CdSO4 [Cmcm] | SevenNet-0 (machine-learned potential) | V/N 12.8 Å³ per atom; vs measured: CdSO4 (Pmn21): volume 12.12 Å³/atom (diffraction)
As6B5In [Amm2, no. 38] | rev-vdW-DF2 | V/N 19.8 Å³ per atom
Ga2PSb [R3m] | PBEsol | V/N 24.2 Å³ per atom
Ni3Sn2Sb2 [C2/m], +2% biaxial strain in the (001) plane | PBE | V/N 19.1 Å³ per atom
CuPt-ordered Ga0.5Al0.5As | LDA | V/N 22.7 Å³ per atom
NbO6Sr2Zr [P4/mmm, no. 123], under 6 GPa | PBEsol | V/N 13.1 Å³ per atom
potassium orthovanadate [I-42m, no. 121] | LDA | V/N 18.8 Å³ per atom; vs measured: volume 17.82 Å³/atom (diffraction)
simple cubic antimony, under 3 GPa | LDA | V/N 27.2 Å³ per atom; vs measured: Sb (Pm-3m) at ambient pressure: volume 31.55 Å³/atom (diffraction)
La3Rh2 [R-3, no. 148] | PBEsol | V/N 25.2 Å³ per atom
ordered MoS1.25Se0.75 [Cm, no. 8] | GFN1-xTB (tight binding) (remark: doubtful: it relaxed to a cell whose proportions differ from the given one's by over 8%) | V/N 18.7 Å³ per atom
CsCl-type CaHg [Pm-3m, no. 221] | r2SCAN | V/N 26.5 Å³ per atom
S3Se4TeW4 [Cm, no. 8], ε_[010] = -1.6%, uniaxial | r²SCAN+D3(BJ) | V/N 20.0 Å³ per atom
NdO6PbTaZn [F-43m, no. 216] | MACE-MPA-0 (machine-learned potential) | V/N 13.2 Å³ per atom
AlBN2 [Pmm2], at 1 GPa | LDA | V/N 10.7 Å³ per atom
Mn2O10Sr4V [I4/mmm, no. 139] | PBE+U | V/N 12.6 Å³ per atom
HO2Y [Pnma, no. 62] | MACE-MPA-0 (machine-learned potential) | V/N 12.3 Å³ per atom
AuInPdPt [Pmm2, no. 25], biaxially strained by +0.5% in the (001) plane | PBE | V/N 17.3 Å³ per atom
GaB5N3P3 [P3m1], at 4.5 GPa | GFN1-xTB (tight binding) | V/N 9.8 Å³ per atom
orthorhombic PtSi [Pnma], +1% uniaxial strain along [100] | PET-OMAD-S (machine-learned potential) | V/N 14.9 Å³ per atom; vs measured: unstrained PtSi (Pnma): volume 14.79 Å³/atom (diffraction)
Ni4Pt [R-3m, no. 166], biaxially strained by +2% in the (0001) plane | PET-OMat-S (machine-learned potential) | V/N 12.4 Å³ per atom
Zn2SnGeO6 [C2/m], +2% uniaxial strain along [001] | rigid-ion Morse (force field) | V/N 11.7 Å³ per atom
BaO6SrZr2 [P4/mmm, no. 123], ε_[001] = +0.8%, uniaxial | rigid-ion Morse (force field) | V/N 14.7 Å³ per atom
L12 LaSn3 [Pm-3m] | r2SCAN | V/N 27.7 Å³ per atom; vs measured: volume 27.17 Å³/atom (diffraction)
TaNb4CrN6 [P3m1], -0.8% uniaxial strain along [11-20] | PET-MAD-S 1.6 (machine-learned potential) | V/N 10.4 Å³ per atom